Computed values

Experimentally, Ba4Sb2O (I4/mmm) has a volume of 33.55 Å³/atom (diffraction). Ba₄Sb₂O (I4mm, No. 107) was studied in SG4, where its volume equals 35.1 Å³/atom.

Within vdW-DF-C09, Ti₃Si₅ (P6̄2m, No. 189) is found to have a volume of 14.3 Å³/atom.

NiInAs (P4/nmm) was studied in GGA-PBEsol, where its volume equals 17.2 Å³/atom.

MgNaAsO₄ (I4̄, No. 82) (at p = 20 GPa) was studied in r²SCAN, where its volume equals 11.2 Å³/atom.

Bi₂Ca₄O (I4/mmm, No. 139) was studied in HSE, where its volume equals 26.5 Å³/atom.

Within GGA-PBEsol, Cd₂Sn₂As₂BiSb (C2, No. 5) (uniaxial strain ε = +1.2% along [100]) is found to have a volume of 31.7 Å³/atom.

GaBP₂ (P3m1, No. 156) (+3% (0001) biaxial strain) was studied in GGA-PBEsol, where its volume equals 16.4 Å³/atom.

PbZrCaSrO₆ (R3, No. 146) (uniaxial strain ε = +0.8% along [11̄00]) was studied in GGA-PBEsol, where its volume equals 14.0 Å³/atom.

Experimentally, BiKS2 (R-3m) has a volume of 27.18 Å³/atom (293 K, diffraction). Within GGA-PBEsol, BiKS₂ (P3̄m1, No. 164) is found to have a volume of 26.9 Å³/atom.

Within r2SCAN+SOC, Cu₆PtIrRh₄ (Cm, No. 8) is found to have a volume of 12.9 Å³/atom.

Within r²SCAN, Ga₆PAs₄Sb (Pmm2, No. 25) is found to have a volume of 23.3 Å³/atom.

RhNaRb₂Br₆ (P3̄m1, No. 164) was studied in LDA, where its volume equals 29.6 Å³/atom.